Calculated properties

1. 4H-Ge (space group P6_3/mmc), under biaxial strain of +2.25% in the (10-10) plane: MACE-MPA-0 (machine-learned potential) volume per atom 24 Å³/atom [expt.: unstrained Ge (Fd-3m): volume = 22.63 Å³/atom (diffraction)]
2. cubic PbZrO3 (space group Pm-3m): GGA-PBE CBM effective mass 0.27 m0